{"compound": "Hf2TiO6", "space_group": "Immm, No. 71", "method": "SevenNet-l3i5 (machine-learned potential)", "volume [Å³ per atom]": 10.4}
{"compound": "ordered LiTa0.5Nb0.5O3", "space_group": "R3, No. 146", "system": "-1.5% biaxial strain in the (0001) plane", "method": "PBE", "remark": "doubtful", "mean electron effective mass [electron masses]": 2.42}
{"compound": "tantalum(V) oxide (Ta2O5)", "space_group": "C2/m, No. 12", "system": "-1% biaxial strain in the (001) plane", "method": "optB88-vdW", "mean electron effective mass [electron masses]": 0.46}
{"compound": "Co5NiGe3Si3", "space_group": "Imm2, No. 44", "method": "WC", "density of states within about 0.4 eV of the Fermi level [states/eV per atom]": 0.687, "spin polarisation near the Fermi level [%]": -26.01, "largest spin moment on one atom [μB]": 0.533}
{"compound": "SnWO5", "space_group": "Pm, No. 6", "system": "at 8 GPa", "method": "PBE", "lattice constant a [Å]": 3.733, "lattice constant b [Å]": 3.749, "lattice constant c [Å]": 6.504, "density [g/cm³]": 6.992, "mean distance to the nearest neighbour [Å]": 1.900, "shortest distance from O to its first shell of neighbours [Å]": 1.806}
{"compound": "MgCdZnO3", "space_group": "P3m1, No. 156", "system": "+4.5% uniaxial strain along [0001]", "method": "PBE", "mean transverse strain [%]": -1.270}
{"compound": "cubic double perovskite barium yttrium niobate", "system": "-0.75% biaxial strain in the (110) plane", "method": "HSE06@PBE", "theoretical smallest direct gap [eV]": 4.809, "observed": "unstrained Ba2YNbO6 (Fm-3m): band gap = 3.8 eV (powder, diffuse reflectance)"}
{"compound": "ZrNb3Si4", "space_group": "Pmm2, No. 25", "method": "PET-OMAD-S (machine-learned potential)", "volume [Å³ per atom]": 16.2}
{"compound": "RuCo2NiSi8", "space_group": "P2/m, No. 10", "system": "-0.5% biaxial strain in the (001) plane", "method": "PBEsol", "density of states within about 0.4 eV of the Fermi level [states/eV per atom]": 0.338, "energy relative to the unstrained cell [meV/atom]": 0.564, "mean in-plane stress, positive in tension [GPa]": -1.335}
{"compound": "CaMnC2O6", "space_group": "R-3", "system": "on the lattice of CaMgC2O6", "method": "PBEsol", "net magnetic moment [μB per atom]": 0.50}
{"compound": "cubic Laves phase LuAl2", "space_group": "Fd-3m", "method": "PET-OMat-S (machine-learned potential)", "formation energy [eV per atom]": -0.49}
{"compound": "Be15Zr6Fe8", "space_group": "Fm-3m, No. 225", "method": "PBE", "volume [Å³ per atom]": 11.7}
{"compound": "Ga3As2Sb", "space_group": "Imm2, No. 44", "system": "+0.75% biaxial strain in the (001) plane", "method": "PET-OMat-S (machine-learned potential)", "energy relative to the unstrained cell [meV/atom]": 0.778, "mean in-plane stress, positive in tension [GPa]": 0.653}
{"compound": "Sc2Ge2Te5", "space_group": "P-3m1, No. 164", "system": "-2.4% biaxial strain in the (0001) plane", "method": "PBE", "theoretical band gap [eV]": 0.32}
{"compound": "Ti5MoN6", "space_group": "C2/m, No. 12", "system": "-2.4% uniaxial strain along [001]", "method": "WC", "density of states within about 0.4 eV of the Fermi level [states/eV per atom]": 0.438}
{"compound": "ordered Sc0.875In0.125N", "space_group": "P2/m, No. 10", "system": "+3% biaxial strain in the (001) plane", "method": "PBE", "energy relative to the unstrained cell [meV/atom]": 27.53, "mean in-plane stress, positive in tension [GPa]": 12.15}
{"compound": "Ti3Cr2N5", "space_group": "C2/m, No. 12", "method": "rVV10", "remark": "doubtful: it includes the strain energy of another functional's geometry", "formation energy [eV per atom]": -1.23}
{"compound": "InGaScAlO6", "space_group": "R3", "system": "-0.5% uniaxial strain along [0001]", "method": "mBJ", "theoretical band gap [eV]": 5.04}
{"compound": "ordered Zn0.5Hg0.5S", "space_group": "P3m1, No. 156", "method": "Stillinger-Weber (force field)", "shear modulus (Hill average) [GPa]": 28.09, "Young's modulus (Hill average) [GPa]": 76.06, "elastic constant C11 [GPa]": 130.3, "elastic constant C12 [GPa]": 67.36, "elastic constant C13 [GPa]": 63.91, "elastic constant C33 [GPa]": 130.1}
{"compound": "Ba2TiTaO6", "space_group": "P4/mmm, No. 123", "method": "LDA", "density of states within about 0.2 eV of the Fermi level [states/eV per atom]": 0.209}
{"compound": "RbNa5S6", "space_group": "Amm2, No. 38", "method": "LDA", "mean electron effective mass [electron masses]": 0.34}
{"compound": "In3Al2P4Sb", "space_group": "P1", "system": "on the lattice of In3Al2As4Sb", "method": "r²SCAN", "remark": "without LO-TO splitting", "highest zone-center phonon frequency [cm⁻¹]": 383}
{"compound": "Y4PTe3", "space_group": "Pm-3m, No. 221", "method": "PET-MAD-S 1.6 (machine-learned potential)", "remark": "without LO-TO splitting", "highest zone-center phonon frequency [cm⁻¹]": 188}
{"compound": "MnNiP2S6", "space_group": "C2, No. 5", "method": "HSE06", "theoretical band gap [eV]": 2.29}